With r2SCAN, we obtain for the (321) surface of TaRu4Al3 [Im-3m] a surface energy per unit area of 2.85 J/m2.
With HSE06, we obtain for monoclinic Ba6Ti4O13(O2) [Pm, monoclinic] a calculated bandgap of 2.78 eV.
With r2SCAN+rVV10, we obtain for rhombohedral Ba2Ge3Si [R32, rhombohedral] an enthalpy of formation of -0.57 eV atom⁻¹.
With HSE06, we obtain for orthorhombic Na3VSe4 [Pnma, orthorhombic] a calculated bandgap of 1.73 eV.
Calculations on monoclinic LaSb3S6 [P21/m, monoclinic] with r2SCAN+D4 yield a net magnetization of 0.00 μ_B/atom.
Calculations on the (310) tetragonal ZrNi4Sb2 surface [P42/mnm, tetragonal] (ISPIN = 1) with LDA yield a surface energy per unit area of 1.28 J/m2.
With r2SCAN, we obtain for the (311) cubic Sc6Nb2C7 surface [Fm-3m, cubic] a surface energy per unit area of 1.88 J/m2.
Calculations on rhombohedral Pb3Bi2S6 [R-3m, rhombohedral] with r2SCAN+rVV10 yield an enthalpy of formation of -0.56 eV atom⁻¹.
With r2SCAN, we obtain for LuThMn18Co20 [I4/m] a net magnetization of 1.98 μ_B/atom.
Calculations on the (221) surface of cubic CaGeO3 perovskite [Pm-3m] with r2SCAN+rVV10 (remark: perhaps lowered by a distortion) yield a surface energy per unit area of 1.49 J/m2.
Calculations on tetragonal Zr6CuAu2 [I4/mmm, tetragonal] with r2SCAN yield a net magnetization of 0.00 μ_B/atom.
Calculations on monoclinic AsSe2 [C2/m, monoclinic] with r2SCAN+rVV10 yield a net magnetization of 0.00 μ_B/atom.
Calculations on the (14-50) surface of Ga28As6P21N [R3] with r2SCAN yield a surface energy per unit area of 0.86 J/m2.
With an optimally tuned hybrid (PBE-based), we obtain for rhombohedral TlRhGeSeS3 [R-3, rhombohedral] a tuned short-range exact-exchange mixing parameter of 30.5 % and a WF spread Ω for the orbital used to tune the hybrid of 2.91 Å².
Calculations on orthorhombic copper aluminum ditelluride (CuAlTe2) [Pmc21, orthorhombic] with derived from a search for surface states (r2SCAN+rVV10) yield a semi-local surface gap normalised to the bulk value, E_g,surf/E_g,bulk of 100 %.
Experimentally, Se (P3121) has a volume of 26.10 Å³/atom (diffraction). With r2SCAN+rVV10, we obtain for trigonal Se [P3121] a mean atomic volume of 27.0 Å³/atom.
With HSE06, we obtain for tetragonal VBO4 [I-4, tetragonal] a calculated smallest direct band-gap energy E_g,dir of 4.55 eV.
With HSE06, we obtain for monoclinic TiGe3Si8N16 [Pm, monoclinic] an enthalpy of formation of -0.91 eV atom⁻¹.
Calculations on the (103) tetragonal Ti2Os4AlSb surface [P4/mmm, tetragonal] with r2SCAN yield a surface energy per unit area of 2.84 J/m2.
With r2SCAN, we obtain for the (0001) surface of Ag2Al3C [P-3m1] a work function of 4.22 eV.
With r2SCAN+rVV10, we obtain for triclinic GaAlGe5O13 [P-1, triclinic] a net magnetization of 0.00 μ_B/atom.
With r2SCAN+D4, we obtain for monoclinic VO(AsO4)·2H2O [Pc, monoclinic] a calculated density of 2.71 g cm⁻³ and an energy above the convex hull of competing phases of 5 meV/atom.
Calculations on tetragonal Y4ZrSi3 [I4/mcm, tetragonal] with r2SCAN yield an enthalpy of formation of -0.73 eV atom⁻¹.
With r2SCAN, we obtain for monoclinic WRe2Rh3 [P2/c, monoclinic] a G-modulus of 194 GPa and an elastic modulus of 489 GPa.